Simulation summary

Calculations on AlNaSbH (space group P6₃mc) with CAM-B3LYP yield a computed minimum direct band gap of 5.341 eV, an isotropic shear modulus μ (Hill approximation) of 18.73 GPa, a Hill Young's modulus EH of 46.57 GPa, an elastic tensor component C11 of 83.28 GPa, an elastic tensor component C12 of 24.38 GPa and an elastic tensor component C13 of 11.46 GPa.
Calculations on Hf₂Ba₃O₇ (space group I4/mmm) (+1.5% isotropic strain within the (100) plane) with r2SCAN+D3(BJ)-ATM yield a computed minimum direct band gap of 4.259 eV.
With HISS+SOC, we obtain for ZrGe (space group F-43m) a computed minimum direct band gap of 0.665 eV.
Calculations on PbSr₃O₄ (space group Amm2) with r2SCAN+rVV10+SOC yield a computed minimum direct band gap of 1.563 eV.
Calculations on BiInO₄ (space group P2/c) (at the lattice parameters of YBiO₄) with r2SCAN0 yield a computed minimum direct band gap of 1.768 eV.
Calculations on MgSiPSb (space group I212121) (on the lattice of MgSiPAs) with DD-r2SCANH yield a computed minimum direct band gap of 1.180 eV.
With PBEsol, we obtain for ZnMgSSe (space group P6₃mc) (at p = 2 GPa) a computed minimum direct band gap of 2.033 eV.
Calculations on kesterite ZnCu₂GeS₄ (space group I-4) with HSE06 yield a computed minimum direct band gap of 1.905 eV. Experiment gives it a band gap of 2.11 eV (10 K, optical transmission).
Calculations on CO₂ (space group P4₂/mnm) (at p = 6 GPa) with TM yield a computed minimum direct band gap of 7.551 eV.
With PBEsol, we obtain for LuCsTe₂ (space group R-3m) a computed minimum direct band gap of 1.780 eV.
With HLE17, we obtain for LiCa2NTe (space group P4/mmm) a computed minimum direct band gap of 1.081 eV.
Calculations on MgCdO2 (space group R3m) with PBEsol0 yield a computed minimum direct band gap of 2.781 eV.
With HSE06, we obtain for Cd₄S₂SeTe (space group Cm) a computed minimum direct band gap of 1.418 eV.
Calculations on HfLu₂O₅ (space group C2/c) (at the lattice parameters of Lu₂TiO₅) with DD-RSH-CAM yield a computed minimum direct band gap of 7.953 eV.
With HSE06, we obtain for LuLaO₃ (space group P-6m2) a computed minimum direct band gap of 3.509 eV. In the lab, LuLaO3 (perovskite, Pnma) shows an optical gap of 5.6 eV.
Calculations on Li2Ba2BiAs (space group P-6m2) with HSE06 yield a computed minimum direct band gap of 1.185 eV.